First-principles data

Formula	Symmetry	System	Functional	Remark	Result	observed
Mg2PCl	P3m1	(11-20) surface, 11.9 Å film	TPSS	-	electron affinity 3.25 eV	-
MgScGe2	Amm2	(010) surface, 4.0 Å film	PBEsol	-	work function 4.24 eV	-
Ru2CoNiAl4	R-3m	neutral Co-on-Al antisite (8-fold site), 32-atom cell	PBEsol	-	density of states within about 0.4 eV of the Fermi level 0.418 states/eV per atom; spin polarisation near the Fermi level -17.91 %; net spin moment of the cell 2.759 μB; largest spin moment on one atom 1.696 μB	-
(10-10)-oriented CrMn3Te4 surface	P-3m1, No. 164	10.7 Å slab	PBEsol	not the ground state	work function 4.57 eV	-
AuAg9Bi2	Cmmm, No. 65	-	PBEsol	-	energy of formation 0.04 eV per atom	-
PdNiAgIn2	P3m1	(11-20) surface, 4.4 Å film	PW91	doubtful	density of states within about 0.2 eV of the Fermi level 0.624 states/eV per atom	-
Hf2CN	Pmmn	(010) surface, 6.9 Å film	PBEsol	-	work function 2.97 eV	-
Heusler LaCu2In	-	Pd_Cu center, 1 out of 16	r²SCAN	-	substitution energy -0.77 eV	-
Si6C5Ge	Pmm2, No. 25	Ga_Si center (site 1 of 4), 1 out of 24	r²SCAN	-	substitution energy 0.32 eV	-
In2AlGaP3As	Cm, No. 8	-	r²SCAN	-	highest zone-centre vibration of the computed cell 423.2 cm⁻¹; energy of mixing from In2Ga2P3As and In2Al2P3As in the Cm structure 2.496 meV/atom	-
Ti3Co2NiSi3	Amm2, No. 38	-	PET-OMat-S (machine-learned potential)	-	volume 13.0 Å³ per atom	-
(001)-oriented PbBi surface	Fm-3m, No. 225	9.6 Å slab	PBEsol	-	surface energy 0.34 J/m²	-
CoV2O6	C2/m	-	PBEsol+U	-	largest spin moment on one atom 2.628 μB	ordered moment = 4.77 μB (for Co, including a large orbital part, at 4 K, by neutron diffraction, on a powder)
Cu2FI	P3m1, No. 156	-	PBEsol	-	density 6.130 g/cm³; mean distance to the nearest neighbour 2.218 Å; mean distance from F to its 4 nearest neighbours 2.268 Å	-
(001)-oriented Ti7C2N5 surface	C2/m, No. 12	13.2 Å slab	PBE	doubtful: it includes the strain energy of another functional's geometry	surface energy 2.14 J/m²	-
Sc3AlN4	R-3m, No. 166	Hg_Al center, 1 out of 4	PBE	doubtful: it includes the strain energy of another functional's geometry	substitution energy 6.87 eV	-
InGaAl2P3As	Pmm2	-	PBE	-	density 3.699 g/cm³; mean distance to the nearest neighbour 2.416 Å; lattice constant a 4.008 Å; lattice constant b 8.030 Å; lattice constant c 5.669 Å; mean distance from Ga to its 4 nearest neighbours 2.434 Å	-
YIn2Ga3N6	P31m	-	HSE06@PBE	-	calculated band gap 2.12 eV	-
GaSe	P-6m2	sheet, 2 layers	LDA	-	electron affinity 4.37 eV	GaSe (phase not stated): electron affinity = 3.35 eV
cubic AgIn5S8	-	Zn_In center (6-fold site), 20% Zn substitution	LDA	-	density of states within about 0.4 eV of the Fermi level 0.310 states/eV per atom	-
(10-10)-oriented YSc2N3 surface	P-3m1, No. 164	5.6 Å slab	PW91	-	density of states within about 0.2 eV of the Fermi level 0.401 states/eV per atom	-
NaLiNb2O6	R3, No. 146	neutral V_Li center, 40-atom supercell	LDA	-	mean outward shift of the defect site's first shell of neighbours 0.113 Å; largest shift of a host atom 0.149 Å	-
Rh2Sn	Pnma	(010) surface, 4.2 Å film	revPBE	-	work function 4.32 eV	-
HfMoN2	P-6m2	(11-20) surface, 3.6 Å film	PBE	-	density of states within about 0.2 eV of the Fermi level 0.648 states/eV per atom	-